DFT results

We ran GGA-PBEsol on a (1 1 0)-oriented CaLaAuZn surface in F-43m, no. 216 (film thickness 5.2 Å) and found that its γ_surf is 0.82 J/m^2.

We ran vdW-DF on a ruthenium substitutional on vanadium in alpha-copper(II) orthovanadate in P-1, no. 2 (1 of 4 replaced) and found that its calculated maximum gap around the Fermi energy is 0.792 eV and its calculated occupied-unoccupied gap is 0.000 eV. In experiments on undoped Cu3V2O8 (P-1), the band gap is 2.18 eV (powder, diffuse reflectance).

We ran r2SCAN+rVV10 on a (1 1 0)-oriented Sc5Co4Cu surface in P4/mmm, no. 123 (film thickness 4.3 Å) and found that its density of states within about 0.2 eV of the Fermi energy is 1.041 states/eV per atom.

We ran N12 on fluorite-type PtIn2 (remark: doubtful: it includes the strain energy of another functional's geometry) and found that its ΔEf is -0.40 eV per atom.

We ran HSE on a (0 0 1)-oriented Ni8Sb surface in I4/mmm, no. 139 (film thickness 3.6 Å) (remark: doubtful: the cells may be in different spin or electronic states, so their differences needn't come from the stated change) and found that its total magnetic moment per atom is 0.78 μ_B/atom.

We ran r²SCAN on an iron substitutional on copper (4-fold site) in SrCu7O12 in Im-3, no. 204 (1 of 14 replaced) and found that its density of states within about 0.4 eV of the Fermi energy is 0.393 states/eV per atom, its spin polarization around the Fermi energy is -0.24 %, its net spin magnetic moment per cell is 3.524 μ_B and its highest spin magnetic moment among all atomic sites is 3.173 μ_B.

When SrVNiAs2 in I-4m2, no. 119 is calculated with GGA-PBEsol, the density of states within about 0.4 eV of the Fermi energy is 0.572 states/eV per atom, the spin polarization around the Fermi energy is 38.23 % and the highest spin magnetic moment among all atomic sites is 1.041 μ_B.

We ran SCAN0 on a neutral selenium-site vacancy (site 2 of 4) in ordered Cd0.2Hg0.8S0.2Se0.8 in Imm2, no. 44 (30-atom simulation cell) and found that its calculated maximum gap around the Fermi energy is 1.693 eV and its calculated occupied-unoccupied gap is 1.693 eV.

When neutral interstitial hydrogen in PtPd3 in I4/mmm, no. 139 (supercell size: 32 atoms, chemical potential limit: Pd-rich) is calculated with r2SCAN+SOC (remark: doubtful: it includes the strain energy of another functional's geometry), the formation enthalpy is 0.09 eV.

When Zr2Co3Al in P63/mmc is calculated with EAM (force field), the cell volume per atom is 15.1 Å³/atom.

When Fe substituting for Co (next to 6 Al, 2 Co and 4 Ta) in Ta2Co3Al3 in P-4m2 (1 in 12) is calculated with GGA-PBEsol (remark: doubtful), the substitutional energy is 0.13 eV.

When a sheet of Hf2VS4Te2 in C2/m (1 layer) is calculated with HSE06+D3(BJ), the spin polarization around the Fermi energy is 45.35 % and the highest spin magnetic moment among all atomic sites is 1.777 μ_B.